Calculations on Mn$_2$Co$_2$N (P4/mmm, No. 123) with PBEsol yield a DOS within ~0.2 eV of E$_F$ of 1.350 states/eV per atom, a spin polarisation in the vicinity of the Fermi level of 13.84 % and a maximum atom-resolved spin moment of 1.728 μ_B.
Calculations on Sn4SeS3 (Pm-3m) with PBEsol yield a mean atomic volume of 24.3 A^3/atom.
Calculations on Tl$_2$Te$_5$ (I4/m, No. 87) with r2SCAN yield a wavenumber of the lowest-lying optical phonon at the Brillouin zone centre (negative if imaginary) of 26.32 1/cm.
Calculations on Ti$_4$W$_2$CN (P$\bar{3}$m1, No. 164) with PBEsol yield a DOS within ~0.2 eV of E$_F$ of 0.877 states/eV per atom.
Calculations on GeSi$_2$N$_4$ (Pm, No. 6) ([001] axis strained uniaxially by -3%) with SevenNet-0+D3(BJ) (machine-learned potential) yield a mean atomic volume of 10.9 A^3/atom.
With LDA, we obtain for ordered W$_{0.5}$Mo$_{0.5}$Te$_2$ (P$\bar{6}$m2, No. 187) (+3% (0001) biaxial strain) an average electron effective mass of 0.74 m₀.
Calculations on Ti$_3$Pt$_3$GeSi$_2$ (P$\bar{6}$, No. 174) with PW91 yield a mean atomic volume of 15.5 A^3/atom.
Calculations on monoclinic LaMn₃O₇Sr (P2₁) with PBE+U yield a cell parameter a of 5.643 Å, a unit-cell edge length b of 8.213 Å, a c lattice constant of 7.577 Å and an angle β between the conventional lattice vectors a and c of 92.50 deg.
With r2SCAN, we obtain for scandium orthoaluminate (ScAlO$_3$) (R3c, No. 161) a density of 4.076 g/cm^3, an average nearest-neighbor distance of 1.912 Å, a cell parameter a of 5.076 Å, a c lattice constant of 13.14 Å and a mean distance d$_{avg}$ of the 6 nearest atoms from the Sc site of 2.135 Å. Measurements on ScAlO3 (perovskite, Pnma) find a density of 4.28 g/cm³.
Calculations on rubidium-intercalated graphite (RbC$_8$) (under 4 GPa) with LAK (remark: doubtful) yield a DOS within ~0.4 eV of E$_F$ of 0.164 states/eV per atom.
With PBEsol, we obtain for Pt2Pd3Ge2Si3 (P3m1) a mean atomic volume of 16.6 A^3/atom.
Calculations on ordered KTa$_{0.5}$Nb$_{0.5}$O$_3$ (R3m, No. 160) (+4.5% (0001) biaxial strain) with HSE06 yield a calculated lowest direct bandgap of 4.001 eV.
Calculations on silicon diphosphate (SiP$_2$O$_7$) (P6$_3$/m, No. 176) with PBEsol yield a cell parameter a of 4.739 Å, a c lattice constant of 12.05 Å, a density of 2.862 g/cm^3, an average nearest-neighbor distance of 1.550 Å, a shortest bond length from O to its first coordination sphere of 1.521 Å and a longest center-to-vertex distance in the O coordination polyhedron of 1.569 Å. Measurements on SiP2O7 (AIII, monoclinic, P21/c) find a density of 3.046 g/cm³ (single crystal, X-ray density, X-ray diffraction).
With PBE, we obtain for manganous bromide (MnBr$_2$) (C2/m, No. 12) (at the lattice parameters of MnCl$_2$) a calculated E$_g$ of 1.19 eV. As measured, MnBr2 (P-3m1) has a band gap of 5.1 eV (film, 2 layers, 1.7 K, scanning tunnelling spectroscopy).
Calculations on TiSi3O8 (R3m) (-4.5% uniaxial strain along [1-100]) with PET-OMat-S (machine-learned potential) yield a mean atomic volume of 17.5 A^3/atom.
With PBEsol, we obtain for ThOs$_2$Si$_2$ (I4/mmm, No. 139) ([001] axis strained uniaxially by +1.5%) a wavenumber of the lowest-lying optical phonon at the Brillouin zone centre (negative if imaginary) of 96.76 1/cm.
Calculations on ZrGeSiO$_6$ (P2, No. 3) with HSE06@PBE yield a calculated lowest direct bandgap of 6.490 eV.
Calculations on BaMgOSe (Pm, No. 6) with SevenNet-l3i5 (machine-learned potential) yield a polycrystalline shear modulus in the Voigt-Reuss-Hill approximation of 10.29 GPa and an E$_{VRH}$ of 28.24 GPa.
With PBEsol, we obtain for ordered Sn$_{0.5}$Ge$_{0.25}$Si$_{0.25}$O$_2$ (Cmm2, No. 35) ([001] axis strained uniaxially by -1.5%) a cell parameter a of 6.439 Å, a unit-cell edge length b of 6.459 Å, a c lattice constant of 5.937 Å, a density of 6.269 g/cm^3, an average nearest-neighbor distance of 1.868 Å and a shortest bond length from O to its first coordination sphere of 1.790 Å.
Calculations on indium monoiodide (InI) (Cmcm, No. 63) (under 1.5 GPa) with HSE06@PBE yield a calculated lowest direct bandgap of 1.525 eV.
Calculations on Li$_8$NbO$_6$ (R$\bar{3}$, No. 148) with r2SCAN (remark: doubtful: it includes the strain energy of another functional's geometry) yield an E$_f$ of -2.17 eV per atom.
Calculations on PrY (R$\bar{3}$m, No. 166) with PET-OMat-S (machine-learned potential) (remark: not the ground state) yield a B$_0$ of 34 GPa.
Calculations on AlBP2 (P-3m1) (at 2 GPa) with PBE yield a DOS within ~0.2 eV of E$_F$ of 0.292 states/eV per atom.
With HSE06@PBE, we obtain for wurtzite gallium monophosphide (P6$_3$mc, No. 186) (-2.4% uniaxial deformation along [0001], cell otherwise fixed) a calculated lowest direct bandgap of 1.984 eV. As measured, GaP (P63mc) has a band gap of 2.19 eV (nanostructure, film, 10 K, photoluminescence excitation).
Calculations on ordered Ge$_{0.125}$Si$_{0.875}$ (R3m, No. 160) (-1.5% (0001) biaxial strain) with LDA (remark: doubtful) yield a strain-induced change in total energy of 6.269 meV/atom.
Calculations on PbCaHf2O6 (P4/mmm) (at 1.5 GPa) with HSE06@PBE yield a calculated E$_g$ of 4.42 eV.
With PBEsol, we obtain for AsGa$_2$N$_3$ (Imm2, No. 44) (at the lattice parameters of InGa$_2$N$_3$) a wavenumber of the lowest-lying optical phonon at the Brillouin zone centre (negative if imaginary) of -49.93 1/cm.
With r2SCAN, we obtain for Nb3W3C2N4 (Cm) (+1.5% biaxial strain in the (001) plane) a cell parameter a of 12.47 Å, a unit-cell edge length b of 2.981 Å, a c lattice constant of 7.510 Å, a density of 11.80 g/cm^3, an average nearest-neighbor distance of 2.175 Å and a shortest bond length from N to its first coordination sphere of 2.170 Å.
With r2SCAN, we obtain for Cd5ZnSSe5 (Cm) (-1.2% uniaxial strain along [010]) a calculated lowest direct bandgap of 1.095 eV.
With PBE+U, we obtain for Bi$_2$Cr$_4$O$_9$ (Pbam, No. 55) a maximum atom-resolved spin moment of 3.050 μ_B.
Calculations on AgCu2Ti (F-43m) with revPBE yield an E$_f$ of 0.07 eV per atom.
Calculations on calcium bromide chloride (CaBrCl) (P2/m, No. 10) (+2.4% (001) biaxial strain) with HSE06 yield a calculated E$_g$ of 6.20 eV.